Computed values

rigid-ion Morse (force field) predicts that MgZnO2 in P-6m2 (-1% biaxial strain in the (0001) plane) has a volume of 11 Å³/atom.

DFT-PBEsol gives AlLaGe in I4_1md, #109 (+3.6% biaxial strain parallel to (001), zero out-of-plane strain) a resistivity times mean free path, ρλ (along c) of 93.01 10⁻¹⁶ Ω m², an energy relative to the unstrained cell of 27.75 meV/atom and a mean in-plane stress, positive in tension of 4.840 GPa.

Stillinger-Weber (force field) predicts that zinc-blende ZnS ([111] axis strained uniaxially by -1.5%) has a volume of 20 Å³/atom. Experiment gives unstrained ZnS (F-43m) a volume of 19.78 Å³/atom (diffraction).

DFT-PBEsol gives Na2Te in Fm-3m a bulk modulus of 20 GPa.

PET-OMAD-S (machine-learned potential) predicts that zircon-type ScPO4 has a bulk modulus of 158 GPa.

HSE06@PBE predicts that GaAl2P2Sb in P3m1 has a calculated band gap of 0.8 eV.

PET-OMAD-S (machine-learned potential) gives sulvanite-type TaCu3Te4 a volume of 25 Å³/atom.

DFT-PBEsol predicts that blue gold (In2Au) (under biaxial strain of -1% in the (001) plane) (remark: doubtful) has an energy relative to the unstrained cell of 0.895 meV/atom.

DFT-PBEsol predicts that B2 ZnCu (under biaxial strain of +2% in the (111) plane) has a lattice constant a of 2.937 Å, a density of 8.451 g/cm³, a mean distance to the nearest neighbour of 2.493 Å, a shortest distance from Cu to its first shell of neighbours of 2.493 Å, a longest distance from Cu to its first shell of neighbours of 2.561 Å and a strain normal to the (111) plane of -1.036 %. In experiments on unstrained ZnCu (CsCl type (B2), Pm-3m), a = 2.951 Å. In experiments on unstrained ZnCu (zhanghengite, Pm-3m), the density is 8.32 g/cm³ (calculated from X-ray cell).

DFT-PBEsol predicts that ZnBa in R-3m, #166 has an elastic constant C33 of 53.01 GPa, an elastic constant C44 of 15.17 GPa, a highest zone-centre vibration of the computed cell of 106.8 cm⁻¹, a Poisson's ratio (Hill average) of 0.221, a longitudinal speed of sound in a polycrystal of 2.978 km/s and a transverse speed of sound in a polycrystal of 1.782 km/s.

DFT-PBEsol gives BiKS2 in R-3m, #166 a lattice constant a of 4.090 Å, a lattice constant c of 22.03 Å, a density of 4.873 g/cm³ and a mean distance to the nearest neighbour of 2.916 Å. In the lab, it shows a = 4.13, c = 22.095 Å (293 K, synchrotron powder diffraction).

DFT-PBEsol gives cubic BAs in F-43m, #216 a lattice constant a of 4.778 Å, a density of 5.222 g/cm³, a mean distance to the nearest neighbour of 2.069 Å, a shortest distance from B to its first shell of neighbours of 2.069 Å and a longest distance from B to its first shell of neighbours of 2.069 Å. In experiments on BAs (F-43m), a = 4.777 Å (cubic, 298 K) and the density is 5.22 g/cm³.

DFT-PBEsol predicts that fluorite CaF2 (under biaxial strain of -1% in the (001) plane) has a density of 3.291 g/cm³, a mean distance to the nearest neighbour of 2.339 Å, a shortest distance from F to its first shell of neighbours of 2.339 Å, a longest distance from F to its first shell of neighbours of 2.339 Å and a strain normal to the (001) plane of 0.595 %. Experiment gives unstrained CaF2 (CaF2 type, Fm-3m) a density of 3.18 g/cm³.

DFT-PBEsol gives AlBP2 in P-4m2 a density of 2.636 g/cm³, a mean distance to the nearest neighbour of 2.110 Å, a lattice constant a of 3.470 Å, a lattice constant c of 5.218 Å and a mean distance from the P site to its 4 nearest neighbours of 2.178 Å.

DFT-PBEsol predicts that Ruddlesden-Popper Ba2SnO4 in I4/mmm (at 1.5 GPa) (remark: without LO-TO splitting) has a top optical phonon of 623 cm-1.

GW (G0W0 from PBE) predicts that Ga3P2Sb in I-4m2, #119 has a calculated band gap of 1.2 eV. When Ga3P2Sb (alloy, F-43m) is measured, the band gap is 1.65 eV (film).

DFT-PBEsol gives In4Sb3P in P-43m a shear modulus (Hill average) of 21.68 GPa, a Young's modulus (Hill average) of 56.42 GPa, a highest zone-centre vibration of the computed cell of 273.4 cm⁻¹, an energy of mixing from InP and InSb in the F-43m structure of 33.26 meV/atom, a Poisson's ratio (Hill average) of 0.301 and a Vickers hardness (empirical estimate) of 3.273 GPa.

PET-OMAD-S (machine-learned potential) predicts that K3Li in Fm-3m has a highest zone-centre vibration of the computed cell of 150.6 cm⁻¹ and an energy of mixing from K and Li in the Im-3m structure of 92.99 meV/atom.

DFT-PBEsol predicts that YRbS2 in R-3m, #166 has a volume of 26 Å³/atom. In experiments on YRbS2 (R-3m), the volume is 26.95 Å³/atom (302 K, diffraction).

PET-OMAD-S (machine-learned potential) predicts that TaYSe4 in P2/c, #13 has a bulk modulus of 65 GPa.

PBEsol on HSE06 bands + SOC predicts that AlB2N3 in I-4m2, #119 (under biaxial strain of -0.8% in the (001) plane) has an electron mobility at 300 K (mean over directions) of 515.6 cm²/(V s), an electron mobility at 300 K (in the strained plane, on average) of 464.1 cm²/(V s), an electron mobility at 300 K (normal to the strained plane) of 618.4 cm²/(V s), a hole mobility at 300 K (mean over directions) of 78.94 cm²/(V s), a hole mobility at 300 K (in the strained plane, on average) of 86.63 cm²/(V s) and a hole mobility at 300 K (normal to the strained plane) of 63.56 cm²/(V s).

DFT-r2SCAN predicts that body-centered tetragonal In (under biaxial strain of +1.5% in the (110) plane) (remark: doubtful) has an energy relative to the unstrained cell of -0.558 meV/atom.

PET-MAD-S 1.6 (machine-learned potential) gives Cu3TaS4 in I-42m a bulk modulus of 83 GPa.

AM05 predicts that Cr in Im-3m, #229 (remark: doubtful) has a density of states within about 0.4 eV of the Fermi level of 0.742 states/eV per atom.